DFT results

* cuprite-type Ag₂O: HSE06 calculated minimum direct energy gap 1.196 eV [experiment: band gap 1.2 eV]
* ZrHfS₂Se₂, sheet, +1% in-plane biaxial strain: optB86b-vdW calculated minimum direct energy gap 0.848 eV
* InGa2Sb3 in Cm, Cm order with 50% unlike pairs: PBEsol energy per atom referenced to the Cm-ordered phase with 44% unlike pairs -5.022 meV/atom
* wurtzite GaP: PBEsol lowest ω_opt(Γ) (< 0 if imaginary) 73.41 cm⁻¹
* olivine-type Al₂MgS₄: r²SCAN calculated minimum direct energy gap 3.540 eV [experiment: optical gap 4.33 eV (at 13 K, by optical absorption, on a single crystal)]
* AlB₇As₈ in Imm2, no. 44: r²SCAN+rVV10 directional harmonic mean hole mass ⟨1/mh*⟩⁻¹ 0.673 m_e
* Ti2Sn in P63/mmc, -0.5% biaxial strain in the (0001) plane: PET-OMat-S (machine-learned potential) average volume per atom 18.3 A^3/atom [experiment: unstrained Ti2Sn (P63/mmc): volume 17.81 Å³/atom (diffraction)]
* TaYSr₂F₁₂ in C222, no. 21: LDA enthalpy of formation -4.10 eV atom⁻¹
* Tl₂V₃Sc₃C₂ in P4̄m2, no. 115, +1% biaxial (110) strain at constant perpendicular cell length: PBE DOS near EF (about ±0.2 eV) 0.567 states/eV per atom, spin polarisation in the vicinity of the Fermi level -0.72 %, maximum local spin moment 1.117 μB, strain energy 2.698 meV/atom, average in-plane stress (tensile positive) 2.788 GPa
* AlBNP in P3m1, no. 156, ε_biax = -3% in the (0001) plane: PBE average electron effective mass 0.42 m_e
* Al5C3As in P63mc: PET-MAD-S 1.6 (machine-learned potential) (remark: without LO-TO splitting) highest Γ-point phonon frequency 879 cm⁻¹
* ZnSiN₂ in P3m1, no. 156: PBE calculated electronic band gap 0.68 eV
* Bi₄Cu₃Gd₃ in I4̄3d, no. 220: PBE+U maximum local spin moment 6.930 μB
* PdPtF₈ in C2, no. 5: PET-MAD-S 1.6 (machine-learned potential) average volume per atom 12.7 A^3/atom
* NiCoCu in I4mm, no. 107: EAM (force field) bulk modulus B 157 GPa
* ferroelectric TaLiO₃, ε_biax = +2.4% in the (0001) plane: PBEsol lowest ω_opt(Γ) (< 0 if imaginary) 128.4 cm⁻¹